First-principles data

CsKGa2Pb2 (space group P4mm)
functional: hybrid DFT (HSE06)
remark: doubtful: the k-mesh, or the interpolation on it, may be too coarse
electronic density of states near the Fermi level (within about 0.2 eV): 0.184 states/eV per atom

AuCu2Hg (space group I-4m2)
functional: DFT (r2SCAN)
electronic density of states near the Fermi level (within about 0.2 eV): 0.277 states/eV per atom
⟨vF⟩: 12.41 10⁵ m/s

BaAl2TiO6 (space group R-3)
functional: MACE-MPA-0+D3(BJ) (machine-learned potential)
second-order elastic constant C44: 18.31 GPa
VRH Poisson's ratio: 0.319

MgHf3Ir2NiIn2 (space group Amm2)
functional: HSE12s
theoretical VBM–CBM gap: 0.00 eV

CaPbHfNbO6 (space group P4/nmm)
functional: DFT (r2SCAN)
electronic density of states near the Fermi level (within about 0.4 eV): 0.362 states/eV per atom

Zr6AuBi2 (space group P-62m)
functional: rev-vdW-DF2
remark: doubtful: it includes the strain energy of another functional's geometry
E_f: -0.41 eV per atom

α-HgS
functional: HSEsol
theoretical minimum direct band gap: 2.231 eV
measured: band gap 2.0 eV (red form)

LaKF4 (space group P4/mmm), on the lattice of LaAgF4
functional: hybrid DFT (HSE06)
theoretical minimum direct band gap: 9.514 eV

CdMgSeTe (space group R3m)
functional: PBE0
theoretical minimum direct band gap: 2.460 eV

Mg2PbZnTe4 (space group Pm), with the lattice vectors of Mg2HgZnTe4
functional: DFT (r2SCAN)
conduction-band effective mass: 0.24 mₑ

HfPt2S2Se4 (space group P-3m1), with the lattice vectors of TiPt2S2Se4
functional: N12-SX
theoretical VBM–CBM gap: 0.25 eV

Ni7Hg (space group Fm-3m)
functional: DFT-PBEsol
ρ_calc: 10.98 g/cm³
average nearest-neighbour interatomic distance: 2.538 Å
unit-cell edge length a: 7.179 Å
mean bond length between the Hg site and its 12 nearest neighbours: 2.538 Å

Ta3NbO6 (space group P-1), uniaxial [100] strain of -1.2%
functional: DFT (r2SCAN)
harmonic average of the effective mass of holes over crystal directions: 1.368 mₑ
strain-induced change in total energy: 1.724 meV/atom
uniaxial stress (tension positive): -3.122 GPa

MgTl2CdF6 (space group P4/mmm), external pressure of 6 GPa
functional: M06-HF
theoretical minimum direct band gap: 11.66 eV

Hg2Zn2STe3 (space group R3m)
functional: Stillinger-Weber (force field)
mean atomic volume: 28.2 Å³ per atom

LiLa2AuO2S2 (space group P-4m2)
functional: DFT-PBEsol
ρ_calc: 6.910 g/cm³
average nearest-neighbour interatomic distance: 2.442 Å
unit-cell edge length a: 4.012 Å
c lattice constant: 8.625 Å
mean bond length between the S site and its 4 nearest neighbours: 2.531 Å

NbMn2Te6 (space group C2/m), +1.6% biaxial strain in the (010) plane
functional: rVV10
mean atomic volume: 27.4 Å³ per atom

GeF4 (space group C2/c), +1% isotropic strain within the (010) plane
functional: r²SCAN+D3(BJ)
conduction-band effective mass: 0.71 mₑ

La2NiO4 (space group I4/mmm)
functional: SevenNet-l3i5 (machine-learned potential)
remark: not the ground state
mean atomic volume: 13.7 Å³ per atom
measured: volume 13.52 Å³/atom (diffraction)

Ba2IrO4 (space group I4/mmm), +1.6% (100) biaxial strain, out-of-plane dimension fixed
functional: DFT (r2SCAN)
remark: doubtful
strain-induced change in total energy: 6.413 meV/atom

epsilon-Ti2N, +1.5% shear, axes [110] and [001]
functional: GFN1-xTB (tight binding)
strain-induced change in total energy: 0.737 meV/atom
shearing stress (τ): 1.266 GPa

Al2PAs (space group Pmn2_1), uniaxial [010] strain of +1.2%
functional: vdW-DF-cx
harmonic average of the effective mass of holes over crystal directions: 0.387 mₑ

CuAl3P2Te2 (space group P-4m2)
functional: DFT-PBEsol
second-order elastic constant C33: 98.04 GPa
second-order elastic constant C44: 41.29 GPa
VRH Poisson's ratio: 0.302
vL (polycrystal): 5.317 km/s
polycrystalline transverse sound velocity: 2.830 km/s
Debye characteristic temperature from elastic data: 328.8 K

Fe4Co4SiGe3 (space group Cc)
functional: DFT-PBEsol
electronic density of states near the Fermi level (within about 0.4 eV): 1.034 states/eV per atom
spin polarisation near the Fermi level: -43.35 %
maximum atom-resolved spin moment: 2.159 Bohr magnetons
relative energy E_rel (reference: Pm ordering): -1.053 meV/atom